## ordered Mg₀.₅Zn₀.₅O (Cmmm), -1.6% biaxial strain in the (001) plane
rigid-ion Morse (force field) results
lowest optical phonon at the zone centre (negative if imaginary): 60.57 cm⁻¹

## Al₆P₅As (P3m1)
PET-MAD-S 1.6 (machine-learned potential) results
bulk modulus: 78 GPa

## Li2Pt (P63/mmc)
PBEsol results
volume: 13.2 Å³ per atom
observed: Li2Pt (P6/mmm): volume 13.52 Å³/atom (diffraction)

## Si (Ia-3)
PBEsol results
energy relative to the diamond structure: 119.5 meV/atom

## fluorite-type SrCl2 (Fm-3m), +1% biaxial strain in the (001) plane
r2SCAN+D3(BJ)-ATM results
volume: 28.5 Å³ per atom
observed: unstrained SrCl2 (Fm-3m): volume 28.23 Å³/atom (diffraction)

## ordered Sc₀.₅Ga₀.₅N (R-3m), -1.5% uniaxial strain along [0001]
PBE results
electron effective mass: 0.51 electron masses

## cubic MgPb₂TeO₆
B3LYP results
remark: doubtful: the step to a band edge, which was taken from another method's bands, may not hold here
computed smallest direct gap: 4.686 eV

## Hf₂TiMoN₄ (P4mm)
PBE results
formation energy: -1.34 eV per atom

## Ag₃AuCl₄ (P-43m)
PBEsol+U results
electron effective mass: 0.18 electron masses

## NiFe (R-3m)
PBEsol results
volume: 10.8 Å³ per atom
observed: NiFe (P4/mmm): volume 11.49 Å³/atom (diffraction)

## Eu₄PdZn₁₂ (Im-3m)
PBE+U results
computed gap between filled and empty bands at the mesh's k-points, which can be wider than the band gap (0 if under 0.1 eV): 0.00 eV

## Tl₂SnF₆ (P-3m1)
LDA results
computed band gap: 3.93 eV

## MgO (Fm-3m), -3% uniaxial strain along [111]
B3LYP results
computed smallest direct gap: 6.693 eV
observed: unstrained MgO (Fm-3m): band gap 7.7 eV (approximate)

## GeCo (Pm-3m), spins alternating (111) planes
r2SCAN results
magnetic moment: 0.00 μB per atom

## InSb (P4/mmm), on the lattice of BiSb
PET-OMat-S (machine-learned potential) results
remark: without LO-TO splitting
highest zone-center phonon: 82 cm⁻¹
observed: unstrained InSb (zinc blende, F-43m): highest zone-centre phonon 180 cm⁻¹ (Raman spectroscopy)

## Ag₃Cu₃Sn₂ (Pm), +1% biaxial strain in the (100) plane
PBE results
volume: 17.2 Å³ per atom

## ZrSiO₄ (P321)
r2SCAN results
hole mass (harmonic mean over directions): 1.548 m_e

## HfTaPtZn (P4mm)
PBEsol results
formation energy: -0.33 eV per atom

## corundum (Al₂O₃), -1.2% biaxial strain in the (0001) plane
LDA results
electron effective mass: 0.41 electron masses

## fcc Co
PBE results
density of states within about 0.2 eV of the Fermi level: 1.192 states/eV per atom
mean Fermi velocity: 3.674 10⁵ m/s
spin polarisation near the Fermi level: -74.48 %
largest spin moment on one atom: 1.642 μB
Drude plasma energy (mean over directions): 7.424 eV
resistivity times mean free path, ρλ (mean over directions): 4.562 10⁻¹⁶ Ω m²
observed: Co (P63/mmc): plasma energy 3.97 eV (Drude fit by eye to infrared optical constants), product of resistivity and mean free path 12.2 10⁻¹⁶ Ω m² (film, by Fuchs' model, Fuchs-Sondheimer fit of resistivity against thickness); Co (cubic close-packed (fcc), nanocrystalline, Fm-3m): ordered moment 1.8 μB (film, 21.6 nm, for Co, 300 K, SQUID magnetometry)

## ScB₃N₄ (Imm2), on the lattice of AlB3N4
PBE+D3(BJ) results
mean distance to the nearest neighbour: 1.489 Å
mean distance from the Sc site to its 3 nearest neighbours: 1.753 Å

## Li₃Al₂ (R-3m)
r2SCAN results
volume: 16.1 Å³ per atom

## CrF₃ (R-3c), +2.4% biaxial strain in the (0001) plane
PBEsol results
lattice constant a: 5.053 Å
lattice constant c: 13.00 Å
density: 3.778 g/cm³
mean distance to the nearest neighbour: 1.908 Å
shortest distance from F to its first shell of neighbours: 1.908 Å
longest distance from F to its first shell of neighbours: 1.908 Å
observed: unstrained CrF3 (R-3c): a = 4.986, c = 13.214 Å (time-of-flight neutron powder diffraction), density 3.8 g/cm³ (288 to 298 K)

## Pb2SiN2Cl2 (C2/m), at 2 GPa
optB88-vdW results
computed band gap: 2.42 eV

## SrSnBr₄ (P4/nmm)
HSE06@PBE results
computed band gap: 3.33 eV

## Co₂Ni₃Cu₂ (Cm), +1.6% uniaxial strain along [001], other dimensions held
EAM (force field) results
energy relative to the unstrained cell: 1.922 meV/atom
uniaxial stress, positive in tension: 3.292 GPa

## WC-type NbN
PBEsol results
remark: without LO-TO splitting
highest zone-center phonon: 548 cm⁻¹

## VPBr, sheet, +2% biaxial strain in its plane
PBEsol results
remark: doubtful
work function: 4.18 eV

## ordered Sn₀.₅Si₀.₅C (P-4m2), -1.6% uniaxial strain along [100]
PET-MAD-S 1.6 (machine-learned potential) results
energy relative to the unstrained cell: 3.685 meV/atom
uniaxial stress, positive in tension: -5.651 GPa

## InGa₂Al₂N₅ (R3m), -1.5% uniaxial strain along [1-100]
PBEsol results
electron effective mass: 0.19 electron masses

## ordered ZnS₀.₆Se₀.₄ (R3m), at 1 GPa
PBEsol results
change in volume: -1.315 %

## CsRbLu₂Se₄ (P-1), P-1 order
PBE results
formation energy: -1.69 eV per atom